DFT results

| Crystal | Symmetry | System | Method | Néel temperature by linear response [K] | measured |
|---|---|---|---|---|---|
| orthorhombic Sr₃AgNiO₅ | Imm2, no. 44 | - | r2SCAN linear response, Monte Carlo | 29 | - |
| monoclinic KRuSe₂ | C2/c, no. 15 | - | r2SCAN linear response, Monte Carlo | 235 | - |
| tetragonal NaFe₄As₄ | P4mm, no. 99 | transition: Néel | r2SCAN linear response, Monte Carlo | 448 | - |
| orthorhombic K₂CuBr₂Cl₂ | Cmmm, no. 65 | - | r2SCAN linear response, Monte Carlo | 32 | - |
| Ba3Tc2O7 | I4/mmm | - | r2SCAN linear response, Monte Carlo | 567 | - |
| β-MnS | - | - | r2SCAN linear response, Monte Carlo | 146 | Néel temperature = 100 K (β, zinc blende, approximate value) |
| orthorhombic CuCdO₂ | Pmma, no. 51 | - | r2SCAN linear response, Monte Carlo | 159 | - |
| tetragonal BaMnBeAs₂ | I-4m2, no. 119 | - | r2SCAN linear response, Monte Carlo | 360 | - |
| rhombohedral TiTeI | R3m, no. 160 | - | r2SCAN linear response, Monte Carlo | 33 | - |
| VPS3 | R-3 | - | r2SCAN linear response, Monte Carlo | 360 | - |
| orthorhombic K₂Ca₂CuO₂(CO₃)₂ | Ccce, no. 68 | - | r2SCAN linear response, Monte Carlo | 212 | - |
| cubic CsFeO₂ | Fd-3m, no. 227 | - | r2SCAN linear response, Monte Carlo | 1154 | - |
| tetragonal CrO | P4₂/mmc, no. 131 | transition: Néel | r2SCAN linear response, Monte Carlo | 365 | - |
| HTT La₂NiO₄ | - | - | r2SCAN linear response, Monte Carlo | 258 | La2NiO4 (Cmce): Néel temperature = 320 K (roughly, in a field of 1 T, by SQUID magnetometry, on a single crystal) |
| rhombohedral RbCoBr₃ | R-3c, no. 167 | transition: Néel | r2SCAN linear response, Monte Carlo | 292 | RbCoBr3 (P63/mmc): Néel temperature = 36 K |
| cubic K₂CuFeF₆ | Fm-3m, no. 225 | transition: Néel | r2SCAN linear response, Monte Carlo | 22 | - |